Calculated properties

Calculations on monoclinic thallium lead indium chloride TlPb2InCl8 in P2/m with r2SCAN+rVV10 yield a volume per atom of 30.4 A^3/atom.

Calculations on orthorhombic thallium uranium oxide Tl2U2O7 in Imma with r²SCAN yield a volume per atom of 17.6 A^3/atom.

With r2SCAN+rVV10, we obtain for monoclinic cesium rubidium potassium phosphide CsRb2K2P4 in C2/m a volume per atom of 30.7 A^3/atom.

Calculations on Hf4GeSiC2 in P-6m2 with r²SCAN yield a volume per atom of 15.6 A^3/atom.

With r²SCAN, we obtain for Pt8InGa2 in C2/m a volume per atom of 15.6 A^3/atom.

Calculations on Ti4TaPd3 in Pmmm with r²SCAN yield a volume per atom of 16.0 A^3/atom.

Calculations on monoclinic C6H5ClN6 in Pc with r2SCAN+rVV10 yield a volume per atom of 10.7 A^3/atom. In the lab, it shows a volume of 11.41 Å³/atom (293 K, diffraction).

With r²SCAN, we obtain for monoclinic intermetallic Sr4Ca3Ag2 in C2/m a volume per atom of 41.5 A^3/atom.

Calculations on monoclinic intermetallic Ag5Au4Sn in C2/m with r²SCAN yield a volume per atom of 18.0 A^3/atom.

With r²SCAN, we obtain for monoclinic K2NaBO3 in C2 a volume per atom of 15.4 A^3/atom.

With r²SCAN, we obtain for orthorhombic intermetallic MgZrInGa in Pmmm a volume per atom of 19.7 A^3/atom.

Calculations on BaSn2Bi2 in R-3m with r2SCAN+rVV10 yield a volume per atom of 35.6 A^3/atom.

Calculations on Ca2Au2In3Ga in Cm with r²SCAN yield a volume per atom of 22.6 A^3/atom.

With r2SCAN+rVV10, we obtain for monoclinic ZnInGaTe2S2 in C2 a volume per atom of 27.1 A^3/atom.

Calculations on rhombohedral Y8CAs3Se3 in R-3m with r2SCAN+rVV10 yield a volume per atom of 24.7 A^3/atom.

With r²SCAN, we obtain for orthorhombic intermetallic Mg6AlBi in Amm2 a volume per atom of 22.6 A^3/atom.

Calculations on orthorhombic copper neptunium ruthenium oxide Cu2NpRuO8 in Cmmm with r2SCAN+U yield a volume per atom of 11.2 A^3/atom.

Calculations on hexagonal iridium platinum zinc silicide IrPtZn4Si2 in P-6m2 with r²SCAN yield a volume per atom of 14.8 A^3/atom.

With r2SCAN+rVV10, we obtain for monoclinic Mn(SCN)2·4H2O in P2_1/c a volume per atom of 12.1 A^3/atom. Measurements on it find a volume of 13.06 Å³/atom (diffraction).

With r2SCAN+U, we obtain for triclinic calcium chromium fluoride Ca2CrF8 in P-1 a volume per atom of 13.0 A^3/atom.

Calculations on monoclinic GePO3F in P2_1/c with r2SCAN+rVV10 yield a volume per atom of 14.1 A^3/atom.

Calculations on Cs2Rb5O2Cl3 in I4/mmm with r2SCAN+rVV10 yield a volume per atom of 33.2 A^3/atom.

Calculations on monoclinic intermetallic Ce6PuMg2 in C2/m with r²SCAN yield a volume per atom of 27.9 A^3/atom.

With r²SCAN, we obtain for monoclinic calcium lead tin sulfide Ca2PbSnS4 in P2/m a volume per atom of 24.6 A^3/atom.